Task: estimate the RPBE result for Sc2Al [P63/mmc].
Answer: a 4.944 angstrom and lattice constant c 6.230 angstrom
In the lab, Sc2Al (P63/mmc) shows a = 4.888, c = 6.166 Å (Ni2In type, powder, X-ray diffraction).

Task: estimate the PBE+U result for aluminate sodalite Ca4Al6WO16 [I-43m].
Answer: a 9.455 angstrom
In the lab, it shows a = 9.29 Å (diffraction).

Q: What does HSE06+D3 give for wolframite-type MgWO4 [P2/c]?
A: The a is 4.649 angstrom, the b is 5.632 angstrom, the lattice constant c is 4.887 angstrom and the crystallographic angle β is 90.54 degrees.
Experimentally, it has a = 4.688 Å (single crystal, 293 K, single-crystal X-ray diffraction, on the paper's own axes).

Task: estimate the B3LYP result for InAlP2 [I-42d].
Answer: a 5.747 angstrom and lattice constant c 11.440 angstrom

Task: estimate the PBE0 result for tetragonal BaTiO3 [P4mm].
Answer: a 3.951 angstrom and lattice constant c 4.129 angstrom
When it is measured, a = 4, c = 4.017 Å (diffraction).

Task: estimate the PBE0 result for PdH [Fm-3m].
Answer: a 4.093 angstrom
In the lab, it shows a = 4.02 Å (diffraction).

Task: estimate the r²SCANh result for EuPd2Si2 [I4/mmm].
Answer: a 4.246 angstrom and lattice constant c 9.900 angstrom
In experiments on it, a = 4.16 Å (50 K).

Task: estimate the BLYP result for B2 ScCu.
Answer: a 3.294 angstrom
When it is measured, a = 3.257 Å (experimental lattice constant quoted from earlier work).

Task: estimate the AM05 result for L21 Ni2MnIn.
Answer: a 5.955 angstrom
When Ni2MnIn (Fm-3m) is measured, a = 6.069 Å (L21, 298 K).

Q: What does PBE+U give for spinel ZnFe2O4 [Fd-3m]?
A: The a is 8.548 angstrom.
When ZnFe2O4 (Fd-3m) is measured, a = 8.416 Å (spinel).

Task: estimate the DFT-r2SCAN result for CsGeB3O7 [Pna21].
Answer: a 9.580 angstrom, b 9.855 angstrom and lattice constant c 7.018 angstrom
In experiments on CsGeB3O7 (Pna21), a = 9.542, b = 9.823, c = 7.009 Å (293 K, diffraction, on the paper's own axes).

Task: estimate the PBE0 result for CaB6 [Pm-3m].
Answer: a 4.134 angstrom
Measurements on it find a = 4.15 Å (CaB6 type (D21)).

Q: What does DFT-PBE give for ThOS [P4/nmm]?
A: The a is 3.978 angstrom and the lattice constant c is 6.787 angstrom.
Experiment gives it a = 3.963, c = 6.747 Å (tetragonal).

Task: estimate the optB88-vdW result for chalcopyrite AgGaSe2.
Answer: a 6.044 angstrom and lattice constant c 11.206 angstrom
In the lab, it shows a = 5.96 Å.

Q: What does DFT-PBEsol give for V6O13 [C2/m]?
A: The a is 11.782 angstrom, the b is 3.659 angstrom, the lattice constant c is 10.040 angstrom and the crystallographic angle β is 100.75 degrees.
In experiments on it, a = 11.922, b = 3.68, c = 10.138 Å (on the paper's own axes).

Task: estimate the optB86b-vdW result for CaPtO3 [Cmcm].
Answer: a 3.158 angstrom, b 9.860 angstrom and lattice constant c 7.372 angstrom
Experiment gives it a = 3.126, b = 9.92, c = 7.351 Å (on the paper's own axes).